WRuSi (F$\bar{4}$3m) by MACE-MPA-0 (machine-learned potential) (remark: without LO-TO splitting) → maximum zone-center phonon frequency (no LO-TO splitting) 266 1/cm
CuPt-ordered InGaSb2 (R3m), at 4 GPa by PBE (remark: without LO-TO splitting) → maximum zone-center phonon frequency (no LO-TO splitting) 222 1/cm
Al$_2$SeS (P$\bar{6}$m2) by MACE-MPA-0+D3(BJ) (machine-learned potential) (remark: without LO-TO splitting) → maximum zone-center phonon frequency (no LO-TO splitting) 437 1/cm
Zr$_3$GeO$_8$ (R$\bar{3}$m) by SevenNet-0 (machine-learned potential) (remark: without LO-TO splitting) → maximum zone-center phonon frequency (no LO-TO splitting) 577 1/cm
InGa$_4$AlP$_6$ (R3), (0001) plane strained biaxially by -1% by r2SCAN+D3(BJ) (remark: without LO-TO splitting) → maximum zone-center phonon frequency (no LO-TO splitting) 460 1/cm
NbRu$_2$ (Fd$\bar{3}$m) by PET-OMat-S (machine-learned potential) (remark: without LO-TO splitting) → maximum zone-center phonon frequency (no LO-TO splitting) 284 1/cm
CrTaO4 (Cmmm), -3% biaxial strain in the (001) plane by MACE-MPA-0 (machine-learned potential) (remark: without LO-TO splitting) → maximum zone-center phonon frequency (no LO-TO splitting) 864 1/cm
6H-ZnS by SevenNet-l3i5+D3(BJ) (machine-learned potential) (remark: without LO-TO splitting) → maximum zone-center phonon frequency (no LO-TO splitting) 328 1/cm; vs experiment: ZnS (F-43m): highest zone-centre phonon 277 cm⁻¹ (Raman scattering at room temperature)
NaLi$_2$F$_3$ (P2/m) by PBEsol (remark: without LO-TO splitting) → maximum zone-center phonon frequency (no LO-TO splitting) 544 1/cm
Li$_3$VNi$_3$O$_8$ (R$\bar{3}$m) by PET-OMat-S (machine-learned potential) (remark: without LO-TO splitting) → maximum zone-center phonon frequency (no LO-TO splitting) 652 1/cm
Zn$_4$ZrP$_2$As$_2$ (P4/mmm) by PBEsol (remark: without LO-TO splitting) → maximum zone-center phonon frequency (no LO-TO splitting) 367 1/cm
LiPtAl$_2$ (Fm$\bar{3}$m) by r2SCAN (remark: without LO-TO splitting) → maximum zone-center phonon frequency (no LO-TO splitting) 435 1/cm